- L10 FePd in P4/mmm, (110) surface, 3.8 Å film: BLYP WF 4.1 eV
- RbAuSe in No. 63, neutral gold antisite on the selenium site (AuSe), 24-atom supercell at +1.6% (100) epitaxial strain: SCAN (remark: doubtful) total spin moment per cell 1 Bohr magnetons
- Ga3AsSb2 in No. 44: PET-MAD-S 1.6 (machine-learned potential) mean atomic volume 27 Å3/atom
- Zr3GeO8 in No. 65: PBEsol lattice parameter along the a axis 6.702 Å, unit-cell parameter b 6.722 Å, c-axis length 6.328 Å
- W2SeTe3 in No. 12: GLLB-SC conduction-band effective mass 0.49 m_0
- Li3SbSe3 in No. 148: PET-OMat-S (machine-learned potential) Hill-averaged shear modulus GH 17.17 GPa, Young's modulus (Voigt–Reuss–Hill average) 41.55 GPa, elastic modulus C11 45.85 GPa, elastic modulus C12 13.68 GPa, elastic modulus C13 13.34 GPa, elastic modulus C33 42.52 GPa
- PdZnAl4(11-20) slab in No. 166, film 8.3 angstroms in thickness: r2SCAN theoretical energy gap 0.0 eV
- Cd5S3SeTe in R3m, As substituting for Te, 1 in 4: MACE-MPA-0+D3(BJ) (machine-learned potential) substitutional energy 0.8 eV
- HfZrSe4 in No. 119, neutral hafnium antisite on the zirconium site (HfZr), calculated in a cell of 30 atoms: PBEsol average outward breathing displacement of the defect's nearest neighbours -0.019 Å, largest displacement of a host atom 0.025 Å
- Sb2O5 in C2/c: HSE06@PBE theoretical maximum gap around the Fermi energy 2.239 eV, theoretical HOMO-LUMO gap 2.239 eV; vs measured: Sb2O5 (phase not stated): band gap = 3.0 eV (anodic passive film on the metal)
- LiBeAs(100) slab in No. 129, film 11.3 angstroms in thickness: r2SCAN+D3(BJ) CBM depth below vacuum 2.8 eV
- Sc2In2AlGaN6 in Pmm2, Hg substituting for In (site 2 of 2), 1 in 4: PBE (remark: doubtful: the moment doesn't fit the electron count, so bands are partly filled on this k-mesh) total spin moment per cell 0.540 Bohr magnetons, maximum local spin moment 0.055 Bohr magnetons
- TiO2-II in Pbcn: LDA mean atomic volume 10 Å3/atom; vs measured: TiO2 (P42/mnm): volume = 10.41 Å³/atom (diffraction)
- In5GaP3As3 in No. 157: PET-OMat-S (machine-learned potential) Hill-averaged shear modulus GH 29.15 GPa, Young's modulus (Voigt–Reuss–Hill average) 74.09 GPa, maximum phonon frequency at Γ (simulation cell) 307.4 1/cm, alloy formation enthalpy from the P3m1 parent compounds In2PAs and Ga2PAs 10.96 meV atom⁻¹, Hill-averaged Poisson ratio 0.271, Vickers hardness HV from an empirical formula 4.402 GPa
- MnInV2O8 in No. 12: MACE-MPA-0 (machine-learned potential) maximum phonon frequency at Γ (simulation cell) 870.7 1/cm
- Sb2OTe2 in No. 12: SevenNet-l3i5+D3(BJ) (machine-learned potential) lowest zone-centre optic mode frequency (negative when imaginary) -27.25 1/cm
- ZrTiGe2Si2 in No. 22: r2SCAN+SOC DOS within ~0.4 eV of EF 0.340 states/eV per atom
- ZrSiC2 in No. 156, boron at the carbon position (BC) (site 2 of 6), 1 of 24 replaced: BLYP (remark: doubtful: it includes the strain energy of another functional's geometry) substitutional energy 1.2 eV
- GeC, 2D slab: HSE06 IP 5.3 eV
- InGa3AlAs5 in Cm, neutral Ga interstitial, 30-atom cell: vdW-DF-cx (remark: doubtful) total spin moment per cell 0.166 Bohr magnetons, maximum local spin moment 0.014 Bohr magnetons
- Zr3Cu3PdSi2 in P-62m: SevenNet-l3i5 (machine-learned potential) bulk modulus 125 GPa
- SiO2, film, in (110) orientation,, around 11 angstroms thick, outermost oxygen swapped out for selenium: HSE06 theoretical energy gap 3.7 eV
- HgCdSe2(11-20) slab in No. 156, film 8.8 angstroms in thickness: Stillinger-Weber (force field) E_surf 0.7 J m-2
- AlP, 2D slab: LDA IP 5.5 eV
- In3AsSb2(010) slab in No. 44, film 13.5 angstroms in thickness: PBE IP 4.5 eV
- Co2PtAl in No. 47: PET-OMat-S (machine-learned potential) bulk modulus 173 GPa
- CsKTe3(110) slab in No. 36, film 20.8 angstroms in thickness: HSE06@PBE CBM depth below vacuum 3.7 eV
- In4GaAlP6 in No. 6, carbon at the phosphorus position (CP) (next to 2 Ga and 2 In), 1 of 12 replaced: PW91 (remark: doubtful: it includes the strain energy of another functional's geometry) substitutional energy 3.3 eV
- rock-salt CdO(001) slab, film 21.2 angstroms in thickness: PBE+D3(BJ) (remark: doubtful) WF 4.9 eV
- La2Co3 in Cmce: MACE-MPA-0 (machine-learned potential) E_form -0.1 eV/atom
- PtNiCuAl3(110) slab in No. 99, film 4.2 angstroms in thickness: r2SCAN DOS within ~0.2 eV of EF 0.497 states/eV per atom
- RuBr3 in No. 193, chlorine at the bromine position (ClBr), 1 of 18 replaced: rev-vdW-DF2 (remark: doubtful) DOS within ~0.4 eV of EF 0.627 states/eV per atom